[GGA-PBEsol] TiTa2C2 (C2/c, No. 15): modulus of rigidity = 112 GPa, Young's modulus (Y) = 290 GPa
[r²SCAN] NaHgAsO4 (Cmcm, No. 63): bulk elastic modulus = 62 GPa
[HSE] Al8Te12S3 (C2/c, No. 15): calculated E_g = 1.0 eV
[r²SCAN] CaNbB4 (P6/mmm, No. 191), point defect C_i: ΔV_rel(C_i) = 11.8 Å³, net cell magnetic moment change ΔM for one added C atom = 0.00 Bohr magnetons
[r²SCAN] KErW2O8 (C2/c): ρ = 7.51 g cm⁻³
[r²SCAN] Zr4Ni2N (Fd-3m), (100) surface, no spin: specific surface energy = 2.2 J/m^2
[r²SCAN] perovskite CaMoO3: elongation of the Wulff shape = 1.003, flatness of the crystal's equilibrium form = 1.05, fraction of the Wulff shape covered by the predominant {hkl} family = 23 %, average surface energy γ_avg of the Wulff particle = 1.40 J/m^2, E_form (5 nm NP) = -2.484 eV per atom, Wadell sphericity of the Wulff polyhedron = 0.96
[r²SCAN+rVV10] ThHS (I4/mmm, No. 139): ρ = 8.09 g cm⁻³, energy above the convex hull of competing phases = 169 meV/atom, cohesive energy = 5.31 eV per atom, electronic DOS g(E_F) = 0.24 per eV per atom
[r²SCAN] ErMn2O5 (Pbam, No. 55): volume = 11 Å3/atom [experiment: volume = 10.78 Å³/atom (diffraction)]
[an optimally tuned hybrid with spin-orbit coupling] BaS3 (P-421m, No. 113): calculated E_g = 2.9 eV [experiment: BaS3 (P-421m): band gap = 2.51 eV (nanostructure, diffuse reflectance)]
[r²SCAN] CaGeO3 perovskite (Pnma), (120) surface: adsorption energy of the undissociated H2 molecule with the r²SCAN meta-GGA = -0.13 eV
[r²SCAN] NaInTe2 (I-42d): volume = 38 Å3/atom [experiment: NaInTe2 (I4/mcm): volume = 31.53 Å³/atom (diffraction)]
[r²SCAN] YCu2O4 (C2/c): volume = 11 Å3/atom
[r²SCAN+rVV10] Ru5Rh7 (Cmmm): modulus of rigidity = 199 GPa, Young's modulus (Y) = 493 GPa
[RPBE] TiTaMo (I4mm), (110) surface, slab: large: H adsorption energy (RPBE) = -0.811 eV
[r²SCAN] Ba5Ge2N6 (P212121, No. 19): ρ = 5.89 g cm⁻³, energy above the convex hull of competing phases = 5 meV/atom, cohesive energy = 4.31 eV per atom